Calculated properties

IrAgCu3 [Cm] | HSE12s | volume: 13.7 Å^3/atom
NaSbSe2 [R-3m], -0.75% biaxial strain in the (11-20) plane | HSE | volume: 25.5 Å^3/atom
rock-salt NaBr [Fm-3m], +1% uniaxial strain along [110] | DFT-LDA | directionally averaged hole effective mass (harmonic mean): 1.028 mₑ | strain energy: 0.248 meV/atom | σ (uniaxial, tension positive): 0.323 GPa
beryllium telluride [P42/mnm] | GGA-PBEsol | E_f: -0.28 eV per atom
MoRh3Zn2 [P4/mmm] | PET-OMat-S (machine-learned potential) | volume: 14.1 Å^3/atom
Sn5Pb2Si3 [R3m] | GGA-PBEsol | volume: 30.2 Å^3/atom
B2NAs [P-4m2], +0.8% uniaxial strain along [001] | optPBE-vdW (remark: doubtful: the gap is so narrow that the bands may be crossed or inverted) | computed direct gap Eg,dir: 0.128 eV
CsRbMg2As2 [P4mm] | GGA-PBEsol | directionally averaged hole effective mass (harmonic mean): 0.602 mₑ | Hill shear modulus: 15.98 GPa | modulus of elasticity (Hill average): 38.76 GPa | elastic stiffness coefficient c11: 61.26 GPa | elastic stiffness coefficient c12: 7.72 GPa
LiMg [P-6m2] | vdW-DF | volume: 21.5 Å^3/atom
LiGaSTe [Cc] | GGA-PBEsol | mean bond length between the Li site and its 4 nearest neighbours: 2.589 Å
magnesium metaphosphate [P-31m] | r²SCAN | E_f: -2.44 eV per atom
BeCuP [F-43m] | PBEsol+D3(BJ) | frequency of the lowest Γ-point optical mode (negative values denote imaginary frequencies): 248.3 cm^-1
α-NaFeO2-type SrHfN2 [R-3m], -1% biaxial strain in the (0001) plane | r²SCAN | volume: 14.0 Å^3/atom
MoPt2 [Immm], +1.6% biaxial strain in the (100) plane, other dimensions held | PET-OMat-S (machine-learned potential) | strain energy: 14.54 meV/atom | direction-averaged in-plane stress σip (positive for tension): 9.155 GPa
Au2Hg2Sc2TeS5 [P1] | r²SCAN (remark: without LO-TO splitting) | maximum zone-center phonon frequency (no LO-TO splitting): 362 cm^-1
Na2TeBr4I2 [C2/m] | GGA-PBEsol | directionally averaged hole effective mass (harmonic mean): 2.101 mₑ | Hill shear modulus: 4.57 GPa | modulus of elasticity (Hill average): 12.25 GPa | Poisson's ratio (Hill): 0.340 | isotropic aggregate VP: 2.129 km s⁻¹
Fe3CoPt2 [P4/mmm] | GGA-PBEsol (remark: without LO-TO splitting) | maximum zone-center phonon frequency (no LO-TO splitting): 263 cm^-1
titanium monosilicide [P4/mmm] | r²SCAN | volumetric mass density: 4.155 g/cm^3 | average nearest-neighbor distance ⟨dNN⟩: 2.722 Å | unit cell dimension a: 2.763 Å | c-axis length: 11.93 Å | mean bond length between the Si site and its 12 nearest neighbours: 2.730 Å [experimental value: TiSi (FeB type, Pnma): density 4.34 g/cm³]
2H-SnS2 [P-3m1], +1.6% uniaxial strain along [11-20] | rev-vdW-DF2 | strain energy: 1.850 meV/atom | σ (uniaxial, tension positive): 1.649 GPa
CuAgSn2N2O2 [Pm] | PBEsol+D3(BJ) | N(E) within ~0.2 eV of EF: 0.050 states/eV per atom
Co3Al2Ga [P-3m1] | HSE (remark: doubtful: it includes the strain energy of another functional's geometry) | E_f: -0.35 eV per atom
AlB3P2As2 [P3m1], -2% biaxial strain in the (0001) plane | r²SCAN | strain along the (0001) plane normal: 0.604 %
Ni4AgSb [C2/m] | GGA-PBEsol | volume: 12.8 Å^3/atom
In2B2P3Sb [R3m] | GGA-PBEsol | volume: 19.8 Å^3/atom
Pt6InGe [P4/mmm] | HSE | N(E) within ~0.2 eV of EF: 0.390 states/eV per atom
chromium diselenide [R-3m] | HISS | highest spin moment of any atom: 3.109 μ_B
NaSnP [P63mc] | rev-vdW-DF2 | volume: 25.6 Å^3/atom
In5N4P [R3m] | r²SCAN (remark: without LO-TO splitting) | maximum zone-center phonon frequency (no LO-TO splitting): 568 cm^-1
BaCaO2 [P4/mmm] | GGA-PBEsol | computed Eg: 1.92 eV
tantalum nitride [Pm-3m] | r2SCAN+SOC | volume: 12.6 Å^3/atom [experimental value: TaN (P6/mmm): volume 11.31 Å³/atom (diffraction)]
HfVCN [Pmn21] | BEEF-vdW | volume: 11.0 Å^3/atom
Au2CrO2 [P-3m1], +0.5% biaxial strain in the (0001) plane | MS-PBEl (remark: doubtful: the k-mesh, or the interpolation on it, may be too coarse) | net spin moment: 0.54 μ_B/atom